First-principles data

Compound  Symmetry  Case  Theory  Remark  Result  measured
trigonal CsNO$_3$  -  -  HSEsol  -  mean atomic volume 17.2 Å^3/atom  volume 17.70 Å³/atom (diffraction)
hexagonal close-packed Tm  -  -  HSE  4f moments left out  site-resolved spin magnetic moment of Tm 0.37 μ_B  ordered moment 7 μB (hexagonal, for Tm, neutron diffraction)
RbBO2  R-3c  -  r²SCAN  -  calculated E$_g$ 4.53 eV  -
face-centered cubic Pt  -  -  GGA-PBEsol  -  shear modulus (isotropic average) 63.0 GPa; isotropic modulus of elasticity E 176 GPa; isotropic transverse contraction ratio 0.398; c$_{11}$ 356 GPa; c$_{12}$ 254 GPa; c$_{13}$ 254 GPa  shear modulus 64.2 GPa (pure, drawn), Young's modulus 165 GPa (298 K), Poisson's ratio 0.377 (cast), C11 347 GPa (cubic, single crystal, 298 K), C12 251 GPa (cubic, single crystal, 298 K)
vacancy-ordered double perovskite Cs$_2$SnBr$_6$  Fm-3m  -  HSE06, corrected for spin-orbit coupling  -  calculated min. direct gap 2.60 eV  -
InPS$_4$  I-4  at the r2SCAN geometry  HISS  -  calculated E$_g$ 4.01 eV  band gap 3.44 eV
TiOBr  Pmmn  -  PBE0  -  site-resolved spin magnetic moment of Ti 0.68 μ_B  -
NiAs-type MnAs  -  -  rev-vdW-DF2  -  a 3.616 Å; cell parameter along the c axis 5.472 Å  a = 3.72, c = 5.7 Å (NiAs type, composition may deviate from nominal)